La2Pd3Ge5 [Ibam], (101) surface | r2SCAN meta-GGA | γ$_{surf}$: 0.9 J m⁻²
scandium monosulphide (ScS) [P6$_3$/mmc, hexagonal] | DFT (PBEsol) | cell volume per atom: 17 Å³ per atom [measured: ScS (Fm-3m): volume = 17.23 Å³/atom (diffraction)]
TiInB [P$\bar{6}$m2, hexagonal] | DFT (PBEsol) | calculated bandgap energy: 0.0 eV
AgAu$_3$Sc$_4$O$_8$ [R$\bar{3}$m, rhombohedral] | DFT (PBEsol) | magnetic moment: 0.0 μ_B/atom